Pd₅Ag₃ (space group Fmmm)
functional: GGA-PBEsol
mean atomic volume: 15.2 Å³/atom

Ti₂MnRh₂AuAl₂ (space group P4̄m2)
functional: r²SCAN
mean atomic volume: 14.2 Å³/atom

Bi₂Te₂Se (space group Cm)
functional: rVV10
mean atomic volume: 34.6 Å³/atom

Ta₂Se₈ICl (space group P1)
functional: r2SCAN+D3(BJ)
mean atomic volume: 25.6 Å³/atom

Ni₃PdAl₄ (space group R3)
functional: GGA-PBEsol
mean atomic volume: 12.6 Å³/atom

Cu₄Zn₅ (space group I4/mmm)
functional: SevenNet-l3i5 (machine-learned potential)
remark: doubtful: it relaxed to a cell whose proportions differ from the given one's by over 8%
mean atomic volume: 13.2 Å³/atom

Ti₂Si (space group P6̄2m)
functional: MS-PBEl
mean atomic volume: 15.8 Å³/atom

Li₂O (space group Pnma)
functional: r²SCAN
mean atomic volume: 7.6 Å³/atom
expt.: Li2O (Fm-3m): volume 8.19 Å³/atom (diffraction)